Calculated properties

HSE06 gives W3MoTe8 in P-6m2, #187 a computed band gap of 1.2 eV. HSE06 predicts that InAl3Sb2P2 in P3m1 (+1.5% uniaxial strain along [1-100]) has a computed band gap of 0.7 eV. HSE06 gives Ni2B in P-62m, #189 a computed band gap of 0.0 eV. As measured, Ni2B (I4/mcm) has a band gap of 0 eV (metallic, no gap). LDA gives Zr2AuAl3 in R-3m a computed band gap of 0.0 eV. PBEsol+DMFT gives Mn3NiAs in P-4m2, #115 (in the Mn3PtAs lattice) a computed band gap of 0.0 eV. evGW@r2SCAN gives Na2YBiTe4 in P2/m, #10 (+1% equibiaxial strain in (100)) a computed band gap of 2.1 eV. evGW0@r2SCAN predicts that HgBe3S2Se2 in Pmm2, #25 (-1.6% equibiaxial strain in (001)) has a computed band gap of 2.6 eV. AM05 gives ilmenite-type NaNbO3 in R-3 a computed band gap of 4.0 eV. Experimentally, NaNbO3 (Pbcm) has a band gap of 3.78 eV (295 K, spectroscopic ellipsometry). HSE06 predicts that PtCo3Al4 in P4/mmm, #123 has a computed band gap of 0.0 eV. PBEsol predicts that Na2UO4 in I4/mmm, #139 has a computed band gap of 2.0 eV. PBEsol predicts that CdSiP2 in I-42d, #122 (+3.6% [110] uniaxial strain, lateral dimensions fixed) has a computed band gap of 1.1 eV. In the lab, unstrained CdSiP2 (chalcopyrite, I-42d) shows a band gap of 2.2 eV (0 K). HSE06+D3 predicts that HfZrS4 in P2/m, #10 has a computed band gap of 1.8 eV. HSE06+D3(BJ) gives ZrSn2S2Se4 in C2/m, #12 a computed band gap of 0.8 eV. HSE06 gives Ba2SrCl6 in P-62m (+4.5% shear strain between [1-100] and [0001]) a computed band gap of 5.6 eV. HSE06 gives CsRbGeBr4 in I4mm (-2% biaxial strain in the (110) plane) a computed band gap of 1.6 eV. LDA gives HgSbP in P3m1, #156 a computed band gap of 0.0 eV. r2SCAN gives FePd2Cu in Fmmm, #69 a computed band gap of 0.0 eV. r2SCAN gives MgCdRh2N2 in P4/mmm, #123 a computed band gap of 0.0 eV. HSE06 predicts that InGaN2 in R3m, #160 (-1% equibiaxial strain in (0001)) has a computed band gap of 1.3 eV. In the lab, In0.5Ga0.5N (alloy, wurtzite, P63mc) shows a band gap of 1.75 eV (film, 295 K, optical absorption). r2SCAN predicts that MgScTa in I4mm, #107 has a computed band gap of 0.0 eV. WC predicts that Pb2AlTaO6 in Fm-3m (-1% biaxial strain in the (001) plane) has a computed band gap of 2.5 eV. HSE06 gives BaSe3 in Cmcm, #63 a computed band gap of 1.2 eV. Experiment gives BaSe3 (P-421m) a band gap of 1.6 eV (powder, optical absorption edge). r2SCAN+D3(BJ) gives GeHf2SiSb2 in P-4m2, #115 (in the GeNb2SiSb2 lattice) a computed band gap of 0.0 eV. r2SCAN predicts that ZrSiC2 in P63mc, #186 has a computed band gap of 1.1 eV.